How well do first-principles methods describe ErHg2 (P6/mmm)?

Volume
- calculated, r²SCAN: 23.14 Å³/atom
- measured: 22.80 Å³/atom (diffraction)